DFT results

compound, space group, functional, result, experiment
AmLi4Sb2, R-3m, r2SCAN, g(E_F) 0.12 per eV per atom, -
Ca2N2F, C2/c, r2SCAN, incompressibility 72 GPa, -
RuY6Br10, P-1, r2SCAN+rVV10, V_zz at the Ru nucleus -21.3 ×10²¹ V/m²; ruthenium electric field gradient (EFG) asymmetry parameter 0.13; absolute value of the nuclear quadrupole coupling constant of ruthenium 237 MHz; highest pure quadrupole resonance frequency of ruthenium 70.9 MHz, -
C12H18O2, P-1, r2SCAN+rVV10, closest C–H contact distance 1.09 Å; closest C–O contact distance 1.22 Å, -
SnZn2Au4Mg, R-3m, r2SCAN, calculated E_gap 0.0 eV, -
YAg3S3, R-3, HSE06, calculated min. direct gap 2.25 eV; calculated band gap in the presence of spin-orbit coupling 2.25 eV, -
Zn2Ni, Cmcm, r2SCAN, ΔE_f -0.2 eV atom⁻¹, -
Bi2MgSr, P4/nmm, r2SCAN+rVV10, imaginary part of the interband dielectric function at 0.5 eV 0.91; imaginary part of the interband dielectric function at 0.75 eV 0.89; imaginary part of the interband dielectric function at 1 eV 1.1; imaginary part of the interband dielectric function at 1.25 eV 1.1; imaginary part of the interband dielectric function at 1.5 eV 1.2; imaginary part of the interband dielectric function at 2 eV 4.1, -
HgBrF5, C2/c, HSE06, calculated min. direct gap 3.92 eV; calculated band gap in the presence of spin-orbit coupling 3.59 eV; calculated smallest same-k valence-to-conduction gap with SOC 3.89 eV, -
C26H32N2NiO2S4, P-1, r2SCAN+rVV10, m*_DOS (electrons) 12 m0; CB effective density of states at 300 K 1e+21 per cm³; energy separation to the next conduction band 0.16 eV; hole DOS effective mass 15 m0; effective DOS N_v (T = 300 K) 1.5e+21 per cm³; splitting of the top two valence bands 0.13 eV, -
spiroffite-type Co2Te3O8, -, r2SCAN+U, Co 3d electron count per atom (filled states) 7.2; occupied Co 3d band centre relative to the VBM -2.40 eV; Te 5s electron count per atom (filled states) 1.4; occupied Te 5s band centre relative to the VBM -8.73 eV; Te 5p electron count per atom (filled states) 1.9; occupied Te 5p band centre relative to the VBM -4.64 eV, -
C8H16CuN6O7, P-1, r2SCAN+rVV10, ΔE_f -0.5 eV atom⁻¹, -
BiS2, C2/m, GW (G0W0@r2SCAN), calculated min. direct gap 1.96 eV; quasiparticle renormalization factor Z at the VBM 0.75; quasiparticle renormalization factor Z at the CBM 0.79; calculated band gap in the presence of spin-orbit coupling 1.26 eV; calculated smallest same-k valence-to-conduction gap with SOC 1.33 eV, "band gap = 1.1 eV (monoclinic high-pressure phase, powder, UV-Vis-NIR spectroscopy)"
C8H6BCl2N, P-1, r2SCAN+rVV10, C 2p electron count per atom (filled states) 2.8; occupied C 2p band centre relative to the VBM -4.79 eV; H 1s electron count per atom (filled states) 0.7; occupied H 1s band centre relative to the VBM -6.01 eV; B 2p electron count per atom (filled states) 1.8; occupied B 2p band centre relative to the VBM -4.20 eV, -
VPaTlO5, C2/c, r2SCAN, closest V–O contact distance 1.78 Å; closest Pa–O contact distance 2.13 Å; closest Tl–O contact distance 2.64 Å, -
Fe2BaTlCl8, C2/m, r2SCAN+U+rVV10, closest Fe–Cl contact distance 2.22 Å; closest Ba–Cl contact distance 3.11 Å; closest Tl–Cl contact distance 3.21 Å, -